{"compound": "trigonal Au3RbTe2", "space_group": "P-3m1", "method": "optPBE-vdW", "remark": "doubtful: it relaxed to a cell whose proportions differ from the given one's by over 8%", "hole mass (harmonic mean over directions) [m_e]": 0.693, "shear modulus (Hill average) [GPa]": 4.67, "Young's modulus (Hill average) [GPa]": 12.50, "elastic constant C11 [GPa]": 17.23, "elastic constant C12 [GPa]": 10.63}
{"compound": "SrCaF4", "space_group": "P4/mmm", "method": "PBEsol", "volume [Å³ per atom]": 15}
{"compound": "chalcopyrite InLiTe2", "method": "B1WC", "calculated smallest direct gap [eV]": 2.248, "experiment": "band gap 1.5 eV (tetragonal, direct)"}
{"compound": "MnCo2In3", "space_group": "P4/mmm", "method": "HSEsol", "remark": "doubtful", "volume [Å³ per atom]": 17}
{"compound": "rhombohedral MgNSc2", "space_group": "R-3m", "method": "PBEsol", "resistivity at 300 K [μΩ cm]": 31}
{"compound": "Ba2GaTe4", "space_group": "P21/m", "method": "PET-OMat-S (machine-learned potential)", "elastic Debye temperature [K]": 153.9}
{"compound": "monoclinic CaLaO6SrTa", "space_group": "Cm", "method": "r2SCAN", "remark": "without LO-TO splitting", "highest zone-center phonon frequency [cm⁻¹]": 776}
{"compound": "tetragonal Cd2Te5Zn3", "space_group": "I-4m2", "system": "+3.6% shear strain between [100] and [001]", "method": "SOGGA", "calculated band gap [eV]": 0.9, "experiment": "Cd0.4Zn0.6Te (alloy, zincblende, F-43m): optical gap 1.7 eV (film, direct, thermally evaporated, annealed at 400 C in Ar, UV-VIS-NIR spectroscopy)"}
{"compound": "Cu3Au-type Pt3V", "system": "+1% uniaxial strain along [111]", "method": "LAK", "volume [Å³ per atom]": 15, "experiment": "unstrained Pt3V (Pm-3m): volume 14.49 Å³/atom (diffraction)"}
{"compound": "hexagonal SrTe", "space_group": "P63/mmc", "system": "+2.4% uniaxial strain along [11-20]", "method": "GW (G0W0 from r²SCAN)", "calculated smallest direct gap [eV]": 3.540, "experiment": "unstrained SrTe (Fm-3m): smallest direct gap 3.6 eV (optical spectroscopy)"}
{"compound": "orthorhombic BaCa3O4", "space_group": "Cmmm", "method": "PBEsol+D3(BJ)", "volume [Å³ per atom]": 15}
{"compound": "cubic RhRuScZr", "space_group": "F-43m", "method": "RPA@r²SCAN", "formation energy [eV per atom]": -0.8}